First-principles data

schreibersite (triiron phosphide), transition: Curie
functional: PBE force theorem, mean field
Curie point from molecular-field theory with force-theorem exchange constants: 1326 K

BaHg2 [P6/mmm]
functional: r²SCAN
volume: 32.2 Å³/atom

TlPbF3 [Pna2_1]
functional: r2SCAN+rVV10
volume: 19.1 Å³/atom

MnPtGe2O6 [Cmmm]
functional: r²SCAN
volume: 10.5 Å³/atom

K2CdSiS4 [C222]
functional: HSEsol
volume: 23.4 Å³/atom

Tl2SiAs2 [C2/c]
functional: r2SCAN+rVV10
volumetric mass density: 7.53 g/cm³
crystal binding energy relative to isolated atoms: 3.16 eV/atom
DOS at the Fermi level: 0.101 per eV per atom

Li2SiO3 [C2/m]
functional: a learned potential, on a structure that the potential relaxed and DFT didn't
V_MLIP (MLIP-relaxed geometry, not DFT-relaxed): 7.38 Å³/atom
MLFF formation energy E_form of the MLFF-optimised structure without DFT re-optimisation: -2.807 eV/atom
ΔE_MLIP vs. competing phases (MLIP-relaxed, not DFT-relaxed): 71 meV per atom
measured: Li2SiO3 (Cmc21): volume 9.84 Å³/atom (diffraction), formation enthalpy -390 kcal/mol (298 K)

InSnPN4 [I-4]
functional: HSE06
calculated E_g: 2.63 eV

GaVWO6 [P4_2nm]
functional: PBE
highest magnetic moment on any atom: 1.26 μ_B
J_s: 0.00 T
magnitude of the spin polarisation P at the Fermi energy: 0.0 %
energy of the lowest non-ferromagnetic order relative to the ferromagnetic state: -1 meV per magnetic atom

zinc fluoride [I-42d]
functional: PBE
volume: 24.6 Å³/atom
measured: ZnF2 (P42/mnm): volume 11.56 Å³/atom (293 K, diffraction)

cesium zirconate [Cmcm]
functional: PBE
volume: 22.4 Å³/atom

Ce3Ni7Al13Ge6 [R3m]
functional: r²SCAN
volumetric mass density: 5.48 g/cm³
decomposition energy (negative if stable): 44 meV per atom
crystal binding energy relative to isolated atoms: 4.53 eV/atom
DOS at the Fermi level: 0.74 per eV per atom

Na3AgO2 [R-3c]
functional: r2SCAN+rVV10
volumetric mass density: 3.80 g/cm³
crystal binding energy relative to isolated atoms: 3.11 eV/atom

RbCuSc2Te4 [Cmcm]
functional: PBE
formation enthalpy: -0.98 eV/atom

CePd6Bi [Fm-3m]
functional: PBE
formation enthalpy: -0.49 eV/atom

Mg6Ti8Nb4N17 [I4_1/a]
functional: r²SCAN
formation enthalpy: -1.50 eV/atom

RbCo2F6 [P21/m]
functional: r2SCAN+U
magnetic moment per atom: 0.11 Bohr magnetons per atom

Li10Ti3Si2O15 [Cmc2_1]
functional: r²SCAN
calculated E_g: 4.28 eV

Fe8Si3O16 [P1]
functional: r2SCAN+U
highest magnetic moment on any atom: 3.99 μ_B
J_s: 0.08 T
energy of the lowest non-ferromagnetic order relative to the ferromagnetic state: -47 meV per magnetic atom

Li3Cu2O4 [C2/m]
functional: r²SCAN
volume: 9.7 Å³/atom
measured: volume 9.74 Å³/atom (diffraction)

NaCl-type strontium oxide
functional: evGW0
calculated E_g: 5.74 eV
measured: band gap 6.1 eV (rocksalt, powder, O K-edge XES and XAS)

CsAlSeS [C2/c]
functional: HSE06
calculated E_g: 4.08 eV

K2Al2Ti3O10 [C2/m]
functional: HSE06
calculated E_g^dir: 3.48 eV

Li4Cr3O8 [F222]
functional: r²SCAN
volume: 8.8 Å³/atom